Simulation summary

DFT (r2SCAN) predicts that Mn substituting for Cr (site 2 of 4) in Cr2Nb2C3Si in P3m1, #156 (dopant: Mn, 8.33%) has an electronic density of states near the Fermi level (within about 0.4 eV) of 0.413 states/eV per atom, a DOS spin polarization near EF of 20.19 %, a net spin magnetisation per cell of 26.74 μB and a highest spin moment of any atom of 3.013 μB.
r²SCAN+rVV10 predicts that a neutral Al-on-Rh antisite in Ru2RhCoAl4 in R-3m (32-atom cell, from the pure elements) (remark: doubtful: it includes the strain energy of another functional's geometry) has a formation enthalpy of 1.75 eV.
DFT (r2SCAN) predicts that a (11-20) slab of Sc2BiTe in R-3m, #166 (4.2 Å thick film) has an electronic density of states near the Fermi level (within about 0.2 eV) of 0.879 states/eV per atom.
r²SCAN+D3(BJ)-ATM predicts that Cs2VF4 in I4/mmm (remark: not the ground state) has a V/N of 18.9 A^3/atom.
sX-LDA predicts that a (100) slab of SrCaTe4 in P4/nbm, #125 (10.3 Å thick film) has a calculated band gap Eg of 1.29 eV.
OFR2 gives SnAu2F8 in P-1, #2 (remark: doubtful: it includes the strain energy of another functional's geometry) a heat of formation of -1.53 eV per atom.
hybrid DFT (HSE06) predicts that a thin film exposing the (100) face of CaInN (around 11 Å in thickness, indices relative to the ordered structure's axes) has a calculated band gap Eg of 0.00 eV.
PBEsol+D3(BJ) gives InTe in Fm-3m an electronic density of states near the Fermi level (within about 0.4 eV) of 0.454 states/eV per atom.
DFT (r2SCAN) predicts that TaTi2O6 in P-31m, #162 has a heat of formation of -3.18 eV per atom.
WC predicts that a neutral Au vacancy (next to 3 As) in Ba2Au2SnAs in P-6m2 (24-atom cell) has an electronic density of states near the Fermi level (within about 0.4 eV) of 0.557 states/eV per atom.
DFT (LDA) predicts that a neutral P vacancy in UNi2P2 in I4/mmm, #139 (cell size N_atoms = 25) has an electronic density of states near the Fermi level (within about 0.4 eV) of 1.381 states/eV per atom, a DOS spin polarization near EF of 39.64 %, a net spin magnetisation per cell of 6.223 μB and a highest spin moment of any atom of 1.188 μB.
TASK predicts that Bi substituting for Sn in BaHgSnS4 in Ama2 (1 in 4) has a net spin magnetisation per cell of 1 μB and a highest spin moment of any atom of 0.224 μB.
DFT (LDA) gives a (110) slab of Zr6C3O2 in C2/m, #12 (9.4 Å thick film) an electron work function of 2.69 eV.
hybrid DFT (HSE06) gives Ga substituting for Zn in Nb6WZn in I4/mmm, #139 (1 out of 4) an electronic density of states near the Fermi level (within about 0.4 eV) of 0.828 states/eV per atom.
r²SCAN+D4 gives the (11-20) surface of Ag4CuIn in P3m1 (8.8 Å film) a surface energy γ of 0.96 J/m^2.
r²SCAN+D3(BJ) predicts that Na2In2AsP in P-1, #2 has a calculated band gap Eg of 0.69 eV.
DFT (PBEsol) gives MgYPdAg in F-43m a frequency of the lowest Γ-point optical mode (negative values denote imaginary frequencies) of 72.20 cm-1.
DFT (r2SCAN) predicts that Al substituting for Zn in Hf2PdZnGe2 in Pmc2_1, #26 (1 out of 4) has an electronic density of states near the Fermi level (within about 0.4 eV) of 0.483 states/eV per atom.
hybrid DFT (HSE06) predicts that a (010) slab of ZnInNO in Pmc2_1, #26 (5.8 Å thick film) (remark: doubtful: the cells may differ in a second way, such as a distortion that only some of them made, so their differences needn't come from the stated change) has an avg. NN distance rNN of 1.969 Å, a distance between the top and bottom atomic planes of the slab of 3.800 Å and a closest atom–atom distance of 1.933 Å.
DFT (r2SCAN) predicts that the (10-10) surface of Ca2RhZn3 in P63/mmc (9.2 Å film) has an electronic density of states near the Fermi level (within about 0.2 eV) of 0.513 states/eV per atom.
MVS gives a (11-20) slab of AlSiCN in P3m1, #156 (9.3 Å thick film) an ionization potential (IP) of 5.59 eV.
r²SCAN+rVV10+SOC gives In4Sb3Se in I-42m, #121 an electronic density of states near the Fermi level (within about 0.4 eV) of 0.296 states/eV per atom.
DFT (r2SCAN) gives ZrNb2MoB4 in C2/m a cell parameter a of 5.667 Å, a cell parameter along the b axis of 3.274 Å, a unit-cell edge length c of 10.89 Å, a crystallographic density Dx of 6.946 g/cm3, an avg. NN distance rNN of 2.298 Å and a mean interatomic distance between zirconium and its 6 nearest neighbouring atoms of 2.405 Å.
Measurements on undoped ScVO4 (I41/amd) find an optical gap of 3.49 eV (77 K, lowest band of the luminescence excitation spectrum). DD-r²SCANH predicts that Ru substituting for Sc in scheelite-type scandium orthovanadate (1 out of 10) has a calculated largest gap near EF of 2.557 eV, a calculated energy gap between occupied and unoccupied states of 2.557 eV, a net spin magnetisation per cell of 1 μB and a highest spin moment of any atom of 0.744 μB.
ωB97X gives a neutral N vacancy in KH2N in P2_12_12, #18 (cell size N_atoms = 32) (remark: doubtful: the moment doesn't fit the electron count, so bands are partly filled on this k-mesh) a calculated largest gap near EF of 3.756 eV, a calculated energy gap between occupied and unoccupied states of 0.000 eV, a net spin magnetisation per cell of 0.750 μB and a highest spin moment of any atom of 0.028 μB.
DFT (r2SCAN) gives Au substituting for Zn in Ba2ZnAl2 in C2/m, #12 (1 out of 7) a substitution energy E_sub of -0.98 eV.
DFT (r2SCAN) predicts that LaZn2GaGe in Cmme has a cell parameter a of 6.072 Å, a cell parameter along the b axis of 6.100 Å and a unit-cell edge length c of 10.52 Å.
AM05 gives Sr6RhGa2 in P31m, #157 an electronic density of states near the Fermi level (within about 0.4 eV) of 0.780 states/eV per atom.
DFT (r2SCAN) predicts that La8Bi2AsP3Te2 in C2/m, #12 has an electronic density of states near the Fermi level (within about 0.4 eV) of 0.334 states/eV per atom and a mixing enthalpy with respect to P2/m La4BiAs2Te and P2/m La4BiP2Te of 0.552 meV atom⁻¹.
HISS gives a (010) slab of copper metagermanate (CuGeO3) in P2_1/c, #14 (6.8 Å thick film) an ionization potential (IP) of 8.82 eV.
DFT (LDA) predicts that the (001) surface of TlAt in Fm-3m (3.5 Å film) has an ionization potential (IP) of 5.44 eV.
DFT (PBEsol) predicts that Sc4RhAu2Ag in R-3m, #166 has a heat of formation of -0.73 eV per atom.